DFT results

Compound	Space group	Case	Functional	Remark	Result	expt.
CoFe intermetallic	R-3m, No. 166	-	MACE-MPA-0 (machine-learned potential)	-	atomic volume 11.6 Å³ per atom	CoFe (Pm-3m): volume = 11.66 Å³/atom (diffraction)
Sb4MnSe8	R-3m	-	PBEsol+DMFT	-	largest long-lived d-shell local moment in the paramagnetic state 4.059 μB; instantaneous d-shell moment (maximum over sites) 4.149 μB	-
copper silver oxide (Cu<sub>3</sub>AgO<sub>4</sub>)	Cmmm, No. 65	-	PBEsol	-	theoretical energy gap 0.00 eV	-
sodium aluminum fluoride (Na<sub>2</sub>AlF<sub>5</sub>)	Immm, No. 71	at the lattice parameters of Ag<sub>2</sub>AlF<sub>5</sub>	PBEsol	-	bulk modulus 41 GPa	-
V5RuSi2	P-4m2	-	PBEsol	-	E<sub>form</sub> -0.63 eV/atom	-
Ru3Pt2NiAl2	P4/mmm	+1.8% shear strain between [001] and [110]	WC	-	theoretical energy gap 0.00 eV	-
TaPd<sub>7</sub> intermetallic	C2/m, No. 12	-	WC	doubtful: it includes the strain energy of another functional's geometry	E<sub>form</sub> -0.32 eV/atom	-
CO<sub>2</sub>	Pnma, No. 62	-	rVV10	-	atomic volume 14.0 Å³ per atom	CO2 (Pa-3): volume = 14.82 Å³/atom (150 K, diffraction)
tungsten molybdenum sulfide (W<sub>2</sub>MoS<sub>6</sub>)	P-6m2, No. 187	-	rVV10	-	atomic volume 19.1 Å³ per atom	-
Cd<sub>2</sub>Ge<sub>2</sub>Sb<sub>3</sub>P	C2, No. 5	-	HISS	-	theoretical direct band gap 0.752 eV	-
Ti<sub>6</sub>CoBi intermetallic	Pm-3, No. 200	at 6 GPa	PBEsol+SOC	doubtful: the average over energy may be far from the value at the Fermi level itself, and can even change the other way	near-Fermi-level density of states (DOS, window half-width ≈ 0.2 eV) 1.126 states/eV per atom	-
CsKTl2Se4	I422	I422 order with 33% unlike pairs	HSE06	-	total energy with respect to the I422 configuration with 100% unlike-atom pairs -3.787 meV/atom	-
LaSiBi<sub>2</sub>	P4/mmm, No. 123	at the lattice parameters of LaGeBi<sub>2</sub>	LDA (VWN)	doubtful	near-Fermi-level density of states (DOS, window half-width ≈ 0.2 eV) 0.702 states/eV per atom; ⟨v<sub>F</sub>⟩ 6.182 10⁵ m/s	-
La2FeIr4Ge3	P-4m2	-	PBEsol	not the ground state	shear sound speed (polycrystalline) 2.201 km s⁻¹; Θ<sub>D</sub> (elastic) 280.6 K	-
strontium calcium hafnium oxide (SrCaHf<sub>2</sub>O<sub>6</sub>)	P4/mmm, No. 123	-	PBEsol	-	atomic volume 13.8 Å³ per atom	-
Ca<sub>2</sub>TiO<sub>3</sub>F<sub>2</sub>	P4/nmm, No. 129	-	HSE06	-	theoretical density 3.454 g/cm3; average nearest-neighbor distance ⟨d<sub>NN</sub>⟩ 2.069 angstrom; a 3.690 angstrom; lattice constant c 15.12 angstrom; mean first-shell distance at the Ca site 2.441 angstrom	-
MgCu<sub>2</sub>SiS<sub>2</sub>TeSe	Cm, No. 8	Cm ordering, 50% unlike pairs	PBEsol	-	theoretical energy gap 0.00 eV	-
W2IrPtNi2	P4mm	on the lattice of W2CoPtNi2	PET-OMat-S (machine-learned potential)	-	G<sub>H</sub> 130.0 GPa; isotropic Young's modulus in the Voigt–Reuss–Hill (VRH) scheme 344.3 GPa; second-order elastic constant C<sub>11</sub> 559.9 GPa; second-order elastic constant C<sub>12</sub> 182.1 GPa; second-order elastic constant C<sub>13</sub> 256.3 GPa; second-order elastic constant C<sub>33</sub> 437.3 GPa	-
CdMg<sub>4</sub>S<sub>2</sub>Se<sub>3</sub>	Imm2, No. 44	-	PET-OMAD-S (machine-learned potential)	-	G<sub>H</sub> 13.99 GPa; isotropic Young's modulus in the Voigt–Reuss–Hill (VRH) scheme 38.43 GPa; ν<sub>H</sub> 0.373; longitudinal sound speed in the polycrystalline material 4.522 km s⁻¹; shear sound speed (polycrystalline) 2.033 km s⁻¹; Θ<sub>D</sub> (elastic) 233.3 K	-
ZrAu2Al	P63/mmc	-2.4% biaxial strain in the (0001) plane	MACE-MPA-0 (machine-learned potential)	-	ΔE vs. the undeformed cell 18.65 meV/atom; average in-plane stress (tensile positive) -6.688 GPa	-
TiMo intermetallic	C2/m, No. 12	-	r2SCAN	-	E<sub>form</sub> -0.12 eV/atom	-
Bi<sub>2</sub>Ge<sub>2</sub>S<sub>7</sub>	C2/m, No. 12	-	MN15	-	theoretical energy gap 2.85 eV	-
calcium silver bismuth phosphide (Ca<sub>3</sub>Ag<sub>3</sub>BiP<sub>2</sub>)	P-6, No. 174	-	PBEsol	-	bulk modulus 67 GPa	-
Sc<sub>6</sub>Ag<sub>2</sub>Ga<sub>3</sub>Sn intermetallic	I4mm, No. 107	-	MACE-MPA-0 (machine-learned potential)	-	bulk modulus 68 GPa	-
TaPt6Ga	P4/mmm	-	PBEsol	-	bulk modulus 262 GPa	-
Gd<sub>2</sub>S<sub>2</sub>Te	P-3m1, No. 164	-	r2SCAN	-	highest spin moment of any atom 6.770 μB	-
chromium silicide (Cr<sub>5</sub>Si)	Cmmm, No. 65	at 5 GPa	MACE-MPA-0 (machine-learned potential)	-	atomic volume 11.2 Å³ per atom	-
cesium copper arsenide (CsCuAs)	C2/m, No. 12	(100) biaxial strain, ε = -0.5%	HSE06	-	atomic volume 31.9 Å³ per atom	-
ordered Cd<sub>0.625</sub>Hg<sub>0.375</sub>S	P3m1, No. 156	(11-20) biaxial strain, ε = +1.6%	HSE06	-	theoretical energy gap 1.13 eV	-
C<sub>10</sub>H<sub>12</sub>N<sub>2</sub>O<sub>8</sub>S<sub>2</sub>	P-1, No. 2	-	MS2	doubtful: it includes the strain energy of another functional's geometry	E<sub>form</sub> -0.41 eV/atom	-
AgCN	R3m, No. 160	(11-20) biaxial strain, ε = -0.5%	HSE06+D3	-	theoretical direct band gap 5.174 eV; hole effective mass m<sub>h</sub>* harmonically averaged over directions 1.516 m₀; ΔE vs. the undeformed cell 0.667 meV/atom; average in-plane stress (tensile positive) -0.968 GPa	-
AgAlGeS<sub>4</sub>	I-4, No. 82	-	r2SCAN	-	shear sound speed (polycrystalline) 2.308 km s⁻¹; Θ<sub>D</sub> (elastic) 271.4 K	-